DFT results

PBE gives the samarium hafnium silicide SmHfSi (I4/mmm, no. 139) (at 3 GPa) a calculated energy gap of 0.0 eV.

PBEsol predicts that Mn4GaAlB4 (Cmmm) has a mean density of states in a window of roughly ±0.2 eV centred on E$_F$ of 0.571 states/eV per atom, a spin polarisation of the electronic states near the Fermi level of 26.17 % and a largest atomic spin magnetic moment of 0.383 μ_B.

Stillinger-Weber (force field) predicts that ordered Hg$_{0.5}$Zn$_{0.5}$Te (P6$_3$mc, no. 186) has a bulk modulus of 48 GPa.

GW (G0W0@PBE) gives zincblende MgTe a calculated energy gap of 3.6 eV. Measurements on MgTe (F-43m) find a band gap of 3.5 eV (quoted in the Experimental column of Table 1).

PBE+D3(BJ) predicts that the tungsten molybdenum rhenium telluride W$_2$MoReTe$_8$ (Pm, no. 6) (+0.8% uniaxial strain along [100]) has a mean density of states in a window of roughly ±0.4 eV centred on E$_F$ of 0.366 states/eV per atom, an elastic strain energy of 0.643 meV atom⁻¹ and a σ (uniaxial, tension positive) of 1.143 GPa.

PBE gives LiY3Pd2Ag2 (R-3m) a ρ of 6.226 g/cm3, a ⟨d$_{NN}$⟩ of 2.838 Å, a lattice parameter along the a axis of 4.496 Å, a unit cell dimension c of 32.10 Å and an Ag-site bond length averaged over the 7 nearest neighbours of 2.801 Å.

PET-MAD-S 1.6 (machine-learned potential) predicts that Hf$_2$Zr$_2$C$_3$N (R3m, no. 160) has a G$_{Hill}$ of 160.2 GPa, an isotropic Young's modulus in the Voigt–Reuss–Hill (VRH) scheme of 386.4 GPa, a single-crystal elastic constant C11 of 428.0 GPa, a single-crystal elastic constant C12 of 109.9 GPa, a single-crystal elastic constant C13 of 122.8 GPa and a single-crystal elastic constant C33 of 406.3 GPa.

rev-vdW-DF2 gives CrNbSe4 (P-6m2) (remark: doubtful) a heat of formation of -0.6 eV per atom.